Simulation summary

Task: estimate the r²SCAN result for the (001) surface of SrRuO3 (space group P21/m) (ending in O over Sr, from the bulk band edges).
Answer: ionisation energy 5.0 eV

Q: What does r2SCAN+U give for the (110) surface of V2Co3O8 (space group Cmc21, orthorhombic) (O termination above half a plane of O and CoVO, from the bulk band edges)?
A: The ionisation energy is 7.5 eV.

Q: What does r2SCAN+rVV10 give for the (10-12) surface of ordered Cd0.5Zn0.5Se (space group P3m1, trigonal) (half a plane of Se termination above CdSe, from the bulk band edges)?
A: The ionisation energy is 6.2 eV.

Q: What does r2SCAN+U give for the (011) surface of CoSm2BaO5 (space group Immm, orthorhombic) (half a plane of Ba termination above O, from the bulk band edges) (remark: 4f levels left out)?
A: The ionisation energy is 2.8 eV.

Task: estimate the r2SCAN+rVV10 result for the (-111) surface of CuP10 (space group P-1, triclinic) (P termination above 2 Cu, from the bulk band edges).
Answer: ionisation energy 5.0 eV

Task: estimate the r2SCAN+rVV10 result for the (001) surface of Sn2S3 (space group P21/m, monoclinic) (Sn termination above S, from the bulk band edges).
Answer: ionisation energy 4.9 eV
Experiment gives Sn2S3 (Pnma) an ionisation energy of 4.66 eV (single crystal, XPS valence band edge and secondary electron cutoff).

Task: estimate the r²SCAN result for the (101) surface of SnCrGaO6 (space group P42nm, tetragonal) (O termination above Cr, from the bulk band edges).
Answer: ionisation energy 7.0 eV

Task: estimate the HSE06 result for the (010) surface of Li2MnS2O8 (space group P21/c, monoclinic) (O (out of LiO2) termination above SO, LiO (out of LiO2) and O, from the bulk band edges).
Answer: ionisation energy 8.8 eV